Simulation summary

* ordered Ga0.5Al1.5O3 (space group R-3, #148), ordered R-3 structure with 50% unlike-atom pairs: MACE-MPA-0+D3(BJ) (machine-learned potential) energy relative to the ordered R3 structure 3.477 meV/atom
* ZrSiC2 (space group R3m), +2.25% uniaxial strain along [0001], other dimensions held: HSE06@PBE computed Eg (direct) 1.785 eV
* lead selenide, 2D form, under an in-plane biaxial strain of +2.4%: DFT-PBE avg. NN distance rNN 2.797 Å, thickness between the outermost atoms 2.860 Å, minimum first-shell distance around Se 2.797 Å, longest Se–neighbour distance in the first coordination sphere 3.189 Å
* NbNi3 (space group Pmmn), +0.75% biaxial strain in the (001) plane: DFT-PBE density of electronic states g(E) within roughly 0.2 eV on either side of the Fermi level 0.655 states/eV per atom
* SnPbSSe, 2D form, under an in-plane biaxial strain of +0.75%: PET-MAD-S 1.6 (machine-learned potential) energy difference ΔE with respect to the unstrained lattice 0.716 meV/atom, mean in-plane 2D stress (positive = tensile) 0.321 N/m
* tetragonal perovskite lead titanate, +1.5% uniaxial deformation along [110]: GLLB-SC computed band gap 3.4 eV
* fcc gold, under 8 GPa: MACE-MPA-0 (machine-learned potential) mean atomic volume 17 A^3/atom; vs measured: Au (Fm-3m) at ambient pressure: volume 16.96 Å³/atom (diffraction)
* ordered Ge0.25Si0.75 (space group P3m1, #156), (10-10)-plane biaxial strain: +2%: DFT (LDA) energy difference ΔE with respect to the unstrained lattice 9.769 meV/atom, average in-plane stress (tensile positive) 3.851 GPa
* InGaSe2 (space group R3m), +2% biaxial strain in the (0001) plane, other dimensions held: DFT (LDA) (remark: without LO-TO splitting) maximum zone-center phonon frequency (no LO-TO splitting) 262 1/cm
* K2CaZrO4 (space group F-43m): DFT-PBE effective mass of electrons 0.53 m0
* ordered Cd0.5Hg0.5S (space group P3m1, #156), -2% uniaxial deformation along [0001]: DFT-PBEsol energy difference ΔE with respect to the unstrained lattice 2.121 meV/atom, σ_uniaxial (tensile > 0) -1.275 GPa
* VWMoSi6 (space group Fmm2, #42): PET-MAD-S 1.6 (machine-learned potential) (remark: without LO-TO splitting) maximum zone-center phonon frequency (no LO-TO splitting) 454 1/cm